First-principles data

According to r2SCAN, Sc3Na4AsS8 (R-3m, rhombohedral) has a V/N of 20.1 A^3/atom. At the r2SCAN+rVV10 level, SnY4Te4 (C2/m, monoclinic) shows a V/N of 32.5 A^3/atom. According to r2SCAN, Ni6Fe2W (C2/m, monoclinic) has a V/N of 11.3 A^3/atom. At the r2SCAN+rVV10 level, Rb2OsO2Br4 (I4/mmm) shows a V/N of 28.2 A^3/atom. At the r2SCAN+rVV10 level, Cr5KTe6Se2 (C2/m, monoclinic) shows a V/N of 25.6 A^3/atom. According to r2SCAN, Y8C3Se4S (R-3m, rhombohedral) has a V/N of 20.8 A^3/atom. At the r2SCAN level, Ga2Zn9Ca3 (Immm, orthorhombic) shows a V/N of 18.3 A^3/atom. At the r2SCAN level, Al4Pd2IrSr (R-3m, rhombohedral) shows a V/N of 18.8 A^3/atom. At the r2SCAN level, RuHfB4 (Cmmm, orthorhombic) shows a V/N of 9.4 A^3/atom. According to r2SCAN, PdNi4Hf (F-43m, cubic) has a V/N of 12.6 A^3/atom. According to r2SCAN, NiZrHf2 (P4/mmm, tetragonal) has a V/N of 19.1 A^3/atom. At the r2SCAN level, MgPH (C2, monoclinic) shows a V/N of 17.4 A^3/atom. At the r2SCAN level, In2Ni2Mg3 (R-3m, rhombohedral) shows a V/N of 17.6 A^3/atom. At the r2SCAN level, Sn2Hf6As (P-62m, hexagonal) shows a V/N of 21.0 A^3/atom. According to r2SCAN, CeNaRb2F8 (I-4m2, tetragonal) has a V/N of 17.8 A^3/atom. At the r2SCAN+rVV10 level, Y2SbTe (R-3m, rhombohedral) shows a V/N of 29.3 A^3/atom. At the r2SCAN+U level, Pu3PbTl4O12 (Im-3m, cubic) shows a V/N of 16.5 A^3/atom. According to r2SCAN+U, FeLuSr3O6 (R-3c, rhombohedral) has a V/N of 14.1 A^3/atom. At the r2SCAN level, Ca3La (P4/nmm) shows a V/N of 42.0 A^3/atom. According to r2SCAN, MnFe2Sb (Fm-3m, cubic) has a V/N of 13.9 A^3/atom. At the r2SCAN+rVV10 level, MgCaAsI (R-3m, rhombohedral) shows a V/N of 29.2 A^3/atom. According to r2SCAN+rVV10, CsRbTeSe (P3m1) has a V/N of 44.7 A^3/atom. At the r2SCAN level, scandium monophosphide (ScP) (P63/mmc, hexagonal) shows a V/N of 19.1 A^3/atom. Experiment gives ScP (Fm-3m) a volume of 18.74 Å³/atom (diffraction). At the r2SCAN level, LaRh2Ir (R-3m) shows a V/N of 18.3 A^3/atom.